Compound; Space group; Theory; Mean atomic volume [A^3/atom]; experiment
monoclinic AgI₆PdRb₂; P2₁/c; r2SCAN+rVV10; 36.1; -
tetragonal iron(III) fluoride; P4₂/mnm; r2SCAN+U; 12.8; FeF3 (R-3c): volume = 12.98 Å³/atom (diffraction)
LiInP2Se6; C2; vdW-DF-cx; 23.9; -
rhombohedral CuS₆ScTi₂; R3̄; r2SCAN+rVV10; 18.5; -
triclinic BeGaO₆Re; P1; r2SCAN+rVV10; 14.2; -
monoclinic ordered Hg₀.₅Cd₀.₅O; C2/m; DFT-r2SCAN; 16.2; volume = 15.04 Å³/atom (diffraction)
hexagonal B₂Os₃SiZr₃; P6̄2m; DFT-r2SCAN; 14.3; -
monoclinic Rb₂TaTe₆Ti; P2/c; DFT-PBEsol; 32.3; -
monoclinic AgKO₆V₂; C2/c; r2SCAN+U; 16.3; -
IrSi5As3; P1; DFT (LDA); 18.2; -
tetragonal KMgSb; P4/nmm; r2SCAN+rVV10; 31.4; volume = 31.65 Å³/atom (diffraction)
monoclinic H₂K₄Mn₃O₆; C2; DFT-r2SCAN; 15.6; -